We ran HSE06 on MgSeO3 (Pnma) and found that its cell volume per atom is 11.4 A^3/atom.
When the Cu-Ga compound Cu₇Ga (No. 225) is calculated with r²SCAN, the cell volume per atom is 11.8 A^3/atom.
When B2 iron monoaluminide (ISPIN = 1) is calculated with r²SCAN, the cell volume per atom is 11.4 A^3/atom. In experiments on FeAl (Pm-3m), the volume is 12.32 Å³/atom (diffraction).
When iron aluminum silicide (Fe₃Al₂Si₃) (No. 2) is calculated with r²SCAN+rVV10, the cell volume per atom is 11.9 A^3/atom. When it is measured, the volume is 12.54 Å³/atom (293 K, diffraction).
We ran r²SCAN+rVV10 on VI₂Br (No. 12) and found that its cell volume per atom is 33.0 A^3/atom.
We ran r²SCAN on cadmium cyanamide (CdCN₂) (No. 122) and found that its cell volume per atom is 16.7 A^3/atom. When CdCN2 (R-3m) is measured, the volume is 13.10 Å³/atom (diffraction).
We ran r²SCAN+rVV10 on Cd₃TeSe₂ (No. 9) and found that its cell volume per atom is 30.3 A^3/atom.
When nickel titanium oxide (Ni₇TiO₁₆) (No. 164) is calculated with r²SCAN+U+rVV10, the cell volume per atom is 9.9 A^3/atom.